Computed values

Na$_{2}$ScSbS$_{4}$ in P2/m, no. 10
functional: r2SCAN meta-GGA
E$_{form}$: -1.40 eV per atom

In$_{2}$Ga$_{6}$Se$_{7}$S in P3m1, no. 156, +1% (0001) biaxial strain
functional: PET-MAD-S 1.6+D3(BJ) (machine-learned potential)
lowest zone-center optical phonon frequency (negative if imaginary): 12.66 cm-1

Ni$_{2}$SnO$_{4}$ in Fd-3m, no. 227
functional: r2SCAN meta-GGA
remark: not the ground state
mass density: 6.427 g/cm^3
average nearest-neighbour interatomic distance: 2.001 Å
a: 8.528 Å
average nearest-neighbor distance at the 4-coordinate Sn site: 1.977 Å

rutile RuO$_{2}$, shear strain of +5.4% between the [110] and [001] directions
functional: DFT (PBEsol)
electron-phonon mass enhancement parameter λ: 0.856
electron mean free path λ (300 K): 4.253 nm

BePb$_{2}$SSe$_{2}$ in P-3m1, no. 164
functional: WC
DOS near E$_{F}$ (about ±0.2 eV): 0.063 states/eV per atom

MgLu2CoO6 in R-3
functional: vdW-DF
E$_{form}$: -2.82 eV per atom

Cu$_{2}$AlBSe$_{4}$ in I-4, no. 82, ε_[001] = +1.5%, uniaxial
functional: evGW0@PBEsol
computed VBM–CBM gap: 2.42 eV

Hg$_{3}$BeSeTe$_{3}$ in Pmm2, no. 25
functional: r2SCAN meta-GGA
lowest zone-center optical phonon frequency (negative if imaginary): 16.17 cm-1

SnGeO$_{3}$ in R3m, no. 160
functional: WC
DOS near E$_{F}$ (about ±0.4 eV): 0.195 states/eV per atom

CSi$_{2}$Ge$_{2}$ in Cm, no. 8
functional: DFT (PBEsol)
V/N: 16.6 Å^3/atom

Sr3Ca5As4 in C2, +1.12% shear strain between [010] and [001]
functional: r2SCAN meta-GGA
average nearest-neighbour interatomic distance: 3.033 Å
smallest first-neighbour distance of arsenic: 2.937 Å
longest As–X distance (X = first-shell neighbor): 3.610 Å

V5Ge in Cmmm, at 10 GPa
functional: DFT (PBEsol)
lowest zone-center optical phonon frequency (negative if imaginary): 132.8 cm-1

Hf$_{3}$ZrO$_{8}$ in P-43m, no. 215
functional: r2SCAN meta-GGA
remark: doubtful
hole effective mass (harmonic mean over directions): 1.185 m_e

Cu$_{2}$SnS$_{3}$ in Cc, no. 9, ε_[001] = +1%, uniaxial
functional: DFT (PBEsol)
V/N: 19.6 Å^3/atom
observed: unstrained Cu2SnS3 (Cc): volume 20.06 Å³/atom (293 K, diffraction)

AgAuHgSiSeTe$_{3}$ in P1, no. 1
functional: DFT (PBEsol)
E$_{form}$: -0.07 eV per atom

TiMo$_{5}$Ge$_{2}$ in P-4m2, no. 115
functional: DFT-LDA
DOS near E$_{F}$ (about ±0.2 eV): 0.454 states/eV per atom

geikielite (MgTiO3) in R-3
functional: HSE06 hybrid DFT
computed lowest direct band-gap energy E$_{dir}$: 5.393 eV
observed: band gap 3.7 eV (298 K)

Lu2S2Te in P-3m1
functional: DFT (PBEsol)
static dielectric constant: 18.4

MgScIrPt in F-43m
functional: HSE06 hybrid DFT
E$_{form}$: -1.03 eV per atom

AlCo2Ga in Fm-3m
functional: r2SCAN+SOC
DOS near E$_{F}$ (about ±0.2 eV): 0.491 states/eV per atom

Na$_{3}$AuI$_{2}$ in I4/mmm, no. 139
functional: WC
hole effective mass (harmonic mean over directions): 1.301 m_e

FrRb$_{2}$Br$_{3}$ in P-3m1, no. 164
functional: DFT (PBEsol)
average high-frequency dielectric constant: 2.664
n$_{avg}$ (long-wavelength limit, mean over directions): 1.632
optical anisotropy Δn (n$_{e}$ − n$_{o}$): 0.004

Al$_{4}$GaN$_{5}$ in Immm, no. 71, (001) in-plane biaxial strain of -3.6%, no out-of-plane cell relaxation
functional: DFT (PBEsol)
remark: without LO-TO splitting
highest optical phonon frequency at Γ: 820 cm-1

Mg8SeSTe6 in Pm, #6
functional: HISS
V/N: 31.0 Å^3/atom